compound & symmetry & theory & remark & volume [Å³/atom] & measured \\
\hline
Ba4Au3Ge20 & Pm-3n & optB86b-vdW & - & 23.8 & volume = 23.32 Å³/atom (diffraction) \\
calciotantite (Ta$_{4}$CaO$_{11}$) & - & r2SCAN & - & 12.9 & volume = 12.84 Å³/atom (diffraction) \\
ThCr2Si2-type BaPd2As2 & I4/mmm & r2SCAN & - & 21.3 & - \\
RuSe2 & Pa-3 & HSEsol & - & 17.0 & volume = 17.41 Å³/atom (diffraction) \\
covellite CuS & P63/mmc & PET-OMat (a learned potential that was trained on PBE), at its own relaxed structure and not DFT's & - & 17.1 & volume = 17.01 Å³/atom (diffraction) \\
alpha-tantalum hemicarbide & - & r2SCAN0 & - & 13.7 & volume = 13.77 Å³/atom (293 K, diffraction) \\
LuCd4O(BO3)3 & Cm & PBEsol & - & 11.7 & volume = 11.77 Å³/atom (293 K, diffraction) \\
L12 Pd3Sn & Pm-3m & optB88-vdW & - & 16.5 & volume = 15.71 Å³/atom (diffraction) \\
cervantite (antimony tetroxide) & - & LDA & - & 12.6 & volume = 12.90 Å³/atom (diffraction) \\
MgCu2-type Zn$_{2}$Zr & - & optB86b-vdW & - & 16.4 & volume = 16.86 Å³/atom (diffraction) \\
cubic Laves phase Ir$_{2}$Sc & - & B3LYP & - & 17.1 & volume = 16.53 Å³/atom (diffraction) \\
Ni3Ti-type Pd$_{3}$Ti & - & vdW-DF3-opt2 & - & 14.8 & Pd3Ti (Pm-3m): volume = 13.94 Å³/atom (diffraction) \\
FeOCl & Pmmn & revPBE & it relaxed far from the starting structure & 21.8 & volume = 16.47 Å³/atom (diffraction) \\
triclinic ruthenium tetraphosphide & - & BEEF-vdW & - & 15.9 & volume = 15.44 Å³/atom (diffraction) \\
monoclinic In$_{2}$Li$_{2}$SiS$_{6}$ & Cc, no. 9 & r2SCAN+rVV10 & - & 21.8 & volume = 21.87 Å³/atom (296 K, diffraction) \\
α-Zn$_{2}$BaAs$_{2}$ & - & r2SCAN+D4 & - & 22.9 & volume = 23.19 Å³/atom (diffraction) \\
tetragonal Sc-Cu compound ScCu$_{2}$ & I4/mmm, no. 139 & r2SCAN & - & 14.8 & - \\
trigonal Cs$_{2}$HfF$_{6}$ (cesium hexafluorohafnate) & P$\bar{3}$m1, no. 164 & vdW-DF3-opt2 & - & 19.2 & volume = 19.65 Å³/atom (diffraction) \\
orthorhombic barium cobalt fluoride (BaCoF$_{4}$) & Cmc2$_{1}$, no. 36 & RPBE & - & 16.5 & volume = 15.11 Å³/atom (296 K, diffraction) \\
alpha-tin & Fd$\bar{3}$m, no. 227 & PBE+D3 & - & 35.5 & volume = 34.19 Å³/atom (diffraction) \\
PbHfO3 & Pbam & revPBE & - & 14.8 & volume = 14.12 Å³/atom (diffraction) \\
LuCo3 & R-3m & PET-OMATPES (a learned potential that was trained on r2SCAN), at its own relaxed structure and not DFT's & - & 13.9 & - \\
cubic Ce-Pd-Bi compound Ce$_{3}$Pd$_{3}$Bi$_{4}$ & I$\bar{4}$3d, no. 220 & optB86b-vdW & - & 24.8 & - \\
PbBrF & P4/nmm & r2SCAN & - & 22.5 & volume = 22.10 Å³/atom (diffraction) \\